Computed values

cubic PaBiRb2O6 in Fm-3m; HSE06; calculated minimum direct band gap: 2.94 eV; calculated E_gap with SO coupling: 2.55 eV; calculated minimum direct band gap with spin-orbit coupling: 2.99 eV
monoclinic TmTbS4 in Cm; HSE06 (remark: 4f levels left out); calculated minimum direct band gap: 3.08 eV
triclinic IrCoCl6 in P1; HSE06; calculated minimum direct band gap: 0.96 eV
trigonal AlAgS2 in P3m1; HSE06; calculated minimum direct band gap: 2.94 eV; calculated E_gap with SO coupling: 2.84 eV [lab value: AlAgS2 (I-42d): band gap = 3.19 eV (single crystal, 300 K, thermoreflectance); AlAgS2 (chalcopyrite, I-42d): band gap = 3.13 eV]
tetragonal AmAl2AcO6 in P4_2/ncm; HSE06; calculated minimum direct band gap: 2.80 eV
rhombohedral ordered NaIn0.5Ga0.5F3 in R3; r²SCAN; calculated minimum direct band gap: 4.00 eV
monoclinic C4H14F4N2Si in P2_1/c; HSE06; calculated minimum direct band gap: 8.96 eV; calculated E_gap with SO coupling: 8.96 eV
monoclinic ordered NaInSe0.5S1.5 in C2; HSE06; calculated minimum direct band gap: 2.83 eV; calculated E_gap with SO coupling: 2.82 eV [lab value: NaInSe0.5S1.5 (alloy, R-3m): band gap = 2.89 eV (optical reflectance)]
monoclinic SnBiRbS3 in P2_1/m; r²SCAN+rVV10; calculated minimum direct band gap: 1.77 eV; calculated E_gap with SO coupling: 1.18 eV
tetragonal ordered Hf0.5Zr0.5GeO4 in I-4m2; HSE06; calculated minimum direct band gap: 6.29 eV; calculated E_gap with SO coupling: 6.29 eV; calculated minimum direct band gap with spin-orbit coupling: 6.29 eV
cubic EuLiCs2I6 in Fm-3m; HSE06; calculated minimum direct band gap: 0.46 eV
ZrSi2O6 in C2/c; HSE06; calculated minimum direct band gap: 6.88 eV; calculated E_gap with SO coupling: 6.79 eV